Simulation summary

Compound  Space group  System  Method  Calculated energy gap [eV]  experiment
Li₂Cr₂Si₂O₁₁  R3, No. 146  -  r²SCAN  2.87  -
ZnGe₅As₂  P4̄m2, No. 115  start: HSE06  GW (G₀W₀@HSE06)  0.31  -
LiYCu₂As₂  P3̄m1, No. 164  -  HSE  0.00  -
TlAl₂TeBr₅  Pm, No. 6  -  HSEsol  3.92  -
LiThI₄  P1̄, No. 2  -  HSE  0.00  -
Cs₂PdCl₄  P4/mmm, No. 123  -  HSE  3.36  -
LiMn₂CuP₂  P4̄m2, No. 115  -  HSE  1.19  -
CoNi3Ga  Cmmm  -  r²SCAN  0.00  -
CoWN₂  P6₃/mmc, No. 194  -  HSE  0.63  -
NiFeF5  P-1  -  HSE  4.22  -
MgCdB2O5  Pc  -  r2SCANh  4.33  -
Bi4GeTe7  P-3m1  -  HSE  0.95  band gap = 0.17 eV (layered, alternating Bi2Te3 quintuple and GeBi2Te4 septuple layers, PbBi4Te7 type, single crystal, 23 K, ARPES)
GdCoNi₃B  Cmmm, No. 65  -  r²SCAN  0.00  -
YTi₂Te₄  C2/m, No. 12  -  r²SCAN  0.00  -
LaTcO₃  Pnma, No. 62  -  r²SCAN  0.31  -
LiMgNiF₆  Cmm2, No. 35  -  r2SCAN+U  0.68  -